Relaxed structures from a DFT study of Bi on B's site in BN (P63/mmc)

They can include metastable forms and reference structures, such as a clean host or a free molecule. Learned potentials proposed many of the starting structures, and made any amorphous part.

A periodic cell (B47BiN48, charge -2), relaxed in r2SCAN+rVV10 with forces of up to 0.37 eV/Å left:
96
Lattice="3.7508 -6.4965 6.5286 -7.5016 0 6.5286 -5.001 -8.662 0" pbc="T T T"
B -1.29 -0.729 1.138
B -3.779 -5.054 1.266
N -2.485 -5.789 1.384
N -0.002 -1.43 1.379
B -3.727 -9.391 1.536
B -2.454 -7.239 1.532
B -1.248 -5.069 1.533
N -1.235 -3.618 1.547
B 0.008 -2.873 1.541
N -3.74 -3.616 1.554
B -2.49 -2.9 1.585
N -2.491 -1.459 1.551
N -3.639 -7.992 1.692
Bi -5.218 -6.846 2.646
N -5.011 -11.539 4.79
B -3.743 -12.278 4.852
B -5.009 -10.107 4.93
B -2.502 -10.122 4.921
N -8.754 -9.386 4.949
N -1.248 -9.386 4.916
B -1.239 -7.944 4.944
N 0.004 -7.22 4.88
B 0.015 -5.763 4.865
N -1.259 -5.051 4.886
N 1.238 -5.044 4.894
B -1.251 -3.606 4.864
N -2.503 -2.886 4.94
B -5.011 -1.442 4.914
N -2.515 -11.542 4.964
B -7.508 -10.104 4.967
N -3.759 -9.374 4.963
B -8.761 -7.937 4.987
B -7.502 -5.779 5.048
B -6.249 -3.618 4.965
B -3.748 -3.609 5.04
N -4.998 -2.895 4.963
N -6.257 -9.391 5.05
B -6.259 -7.95 5.144
B -3.736 -7.95 5.143
N -7.507 -7.222 5.123
N -2.496 -7.217 5.076
B -2.493 -5.767 5.068
N -6.246 -5.058 5.123
B -4.983 -5.764 5.224
N -3.733 -5.04 5.22
N -4.994 -7.227 5.297
B -1.231 -12.284 5.424
B 2.5 -5.805 5.401
N -2.739 -14.612 7.006
N -1.245 -12.07 7.101
B -2.503 -11.475 7.51
B -3.783 -13.786 7.557
N -3.744 -12.283 7.649
B -4.966 -11.576 7.993
N -2.5 -10.099 7.982
N -9.97 -10.134 8.109
N -4.974 -10.128 8.129
B -1.233 -9.393 8.095
N -8.697 -7.96 8.097
B 0.017 -7.231 8.125
N 0.011 -5.784 8.065
N -6.219 -12.287 8.154
B -7.473 -11.569 8.225
N -7.471 -10.126 8.197
B -8.723 -9.402 8.151
B -6.223 -9.403 8.205
B -3.735 -9.388 8.152
N -6.219 -7.957 8.247
N -1.234 -7.953 8.23
B -7.465 -7.231 8.176
N -7.486 -5.785 8.184
B -1.225 -5.069 8.2
N -6.24 -3.609 8.188
B -4.976 -2.905 8.194
N -3.731 -7.95 8.289
B -4.978 -7.223 8.309
B -2.478 -7.228 8.291
N -4.986 -5.78 8.311
N -2.478 -5.786 8.315
B -6.24 -5.054 8.256
B -3.731 -5.064 8.329
N -3.724 -3.625 8.26
N -6.244 -9.396 11.301
B -6.254 -12.272 11.441
N -4.983 -11.558 11.406
B -7.493 -10.128 11.398
B -4.995 -10.116 11.351
N -3.738 -9.404 11.356
B -6.232 -7.945 11.355
B -3.756 -7.947 11.375
N -4.993 -7.25 11.4
N -2.499 -7.229 11.407
B -7.534 -14.423 11.478
N -6.245 -13.718 11.454
N -7.478 -11.547 11.482
N -8.737 -13.73 11.596
